At the PET-OMat-S (machine-learned potential) level, ordered Zr₀.₅Ti₀.₅Au₄ (space group P4/m) (remark: without LO-TO splitting) shows an ω_max(Γ) of 183 cm⁻¹.
According to r2SCAN meta-GGA, ordered In₀.₂₅Al₀.₇₅As (space group Amm2) (remark: without LO-TO splitting) has an ω_max(Γ) of 371 cm⁻¹.
According to DFT (PBEsol), Nb₃W₅ (space group C2) (remark: without LO-TO splitting) has an ω_max(Γ) of 267 cm⁻¹.
At the PET-MAD-S 1.6 (machine-learned potential) level, SnSi₆C (space group P3m1) (at 10 GPa) (remark: without LO-TO splitting) shows an ω_max(Γ) of 673 cm⁻¹.
According to HSE12s, SrHg₂Ga₂ (space group I4/mmm) (remark: without LO-TO splitting) has an ω_max(Γ) of 135 cm⁻¹.
At the rVV10 level, CaOBr (space group C2/m) (remark: without LO-TO splitting) shows an ω_max(Γ) of 798 cm⁻¹.
At the DFT (PBEsol) level, Ga₂AlBP₄ (space group Amm2) (uniaxially strained by -4.5% along [010]) (remark: without LO-TO splitting) shows an ω_max(Γ) of 653 cm⁻¹.
According to HSE06 hybrid DFT, BaLa₂Se₃ (space group P3̄m1) ([112̄0]–[0001] shear strain: +2.4%) (remark: without LO-TO splitting) has an ω_max(Γ) of 192 cm⁻¹.
At the r2SCAN meta-GGA level, ZrPdNiSi₂ (space group I4̄m2) (remark: without LO-TO splitting) shows an ω_max(Γ) of 515 cm⁻¹.
At the DFT (PBEsol) level, open-framework Si (Si24) (space group Cmcm) (+1.6% uniaxial strain along [010]) (remark: without LO-TO splitting) shows an ω_max(Γ) of 517 cm⁻¹. In the lab, unstrained Si (Fd-3m) shows a highest zone-centre phonon of 521 cm⁻¹ (at room temperature, by Raman spectroscopy).
According to DFT (PBEsol), MgGeBi2 (space group I-42d) (remark: without LO-TO splitting) has an ω_max(Γ) of 227 cm⁻¹.
According to PET-OMat-S (machine-learned potential), Y₂IrSi (space group Amm2) (remark: without LO-TO splitting) has an ω_max(Γ) of 313 cm⁻¹.
At the r2SCAN meta-GGA level, InGeSb (space group R3̄m) (remark: without LO-TO splitting) shows an ω_max(Γ) of 229 cm⁻¹.
According to PET-OMAD-S (machine-learned potential), IrAgCu₃ (space group Cm) (+3.6% (001) biaxial strain) (remark: without LO-TO splitting) has an ω_max(Γ) of 240 cm⁻¹.
At the r2SCAN meta-GGA level, NbVFe (space group Imma) (+2.4% biaxial (010) strain at constant perpendicular cell length) (remark: doubtful; without LO-TO splitting) shows an ω_max(Γ) of 368 cm⁻¹.
According to DFT (PBEsol), GaIn4As3P2 (space group R3m) (remark: without LO-TO splitting) has an ω_max(Γ) of 319 cm⁻¹.
According to DFT (PBEsol), Si₇C (space group I4̄2m) (remark: without LO-TO splitting) has an ω_max(Γ) of 696 cm⁻¹.
At the r2SCAN+D3(BJ) level, Ba₃CdO₄ (space group Cmmm) (remark: without LO-TO splitting) shows an ω_max(Γ) of 451 cm⁻¹.
At the BEEF-vdW level, anti-CdI2-type dititanium monoxide (space group P3̄m1) (remark: without LO-TO splitting) shows an ω_max(Γ) of 473 cm⁻¹.
At the EAM (force field) level, Ti4NiAg (space group P4/mmm) (on the lattice of Ti4NiCu) (remark: doubtful: it relaxed to a cell whose proportions differ from the given one's by over 8%; without LO-TO splitting) shows an ω_max(Γ) of 311 cm⁻¹.
At the PET-OMAD-S (machine-learned potential) level, CuGaSn (space group F4̄3m) (remark: without LO-TO splitting) shows an ω_max(Γ) of 163 cm⁻¹.
At the GAM level, TiNbNi₂Zn₂ (space group P3̄m1) (at 20 GPa) (remark: without LO-TO splitting) shows an ω_max(Γ) of 368 cm⁻¹.
At the r2SCAN+rVV10 level, Ge2SSeTe2 (space group P3m1) (remark: without LO-TO splitting) shows an ω_max(Γ) of 316 cm⁻¹.
According to r2SCAN meta-GGA, BaTa₂As₂O₁₁ (space group R3̄m) (+2.4% biaxial (112̄0) strain at constant perpendicular cell length) (remark: without LO-TO splitting) has an ω_max(Γ) of 1036 cm⁻¹.
At the PET-OMAD-S (machine-learned potential) level, Ti₂V₃C₄ (space group C2/m) (at 12 GPa) (remark: without LO-TO splitting) shows an ω_max(Γ) of 775 cm⁻¹.
At the DFT (PBEsol) level, GeNi₃Si₂ (space group P4mm) (remark: without LO-TO splitting) shows an ω_max(Γ) of 401 cm⁻¹.
At the HSE12s level, ZrRh2Ag (space group P4/mmm) (remark: without LO-TO splitting) shows an ω_max(Γ) of 215 cm⁻¹.
At the r2SCAN+D3(BJ) level, elemental sulfur (S) (space group P3₂21) (remark: without LO-TO splitting) shows an ω_max(Γ) of 507 cm⁻¹. In experiments on S (Fddd), the highest zone-centre phonon is 477 cm⁻¹ (the highest of the modes with A_g symmetry, below 20 K, by vibrational spectroscopy).
At the r2SCAN meta-GGA level, Ba₂ZnTe₂F₂ (space group P4̄m2) ([001]–[100] shear strain: +2.25%) (remark: without LO-TO splitting) shows an ω_max(Γ) of 259 cm⁻¹.
At the r2SCAN meta-GGA level, lanthanum lutetium oxide (LaLuO₃) (space group Pnma) (remark: without LO-TO splitting) shows an ω_max(Γ) of 634 cm⁻¹.
According to DFT (PBEsol), CaNi2Si (space group R-3m) (remark: without LO-TO splitting) has an ω_max(Γ) of 391 cm⁻¹.
According to PET-OMAD-S (machine-learned potential), TiPd₇ (space group I4/mmm) (remark: without LO-TO splitting) has an ω_max(Γ) of 235 cm⁻¹.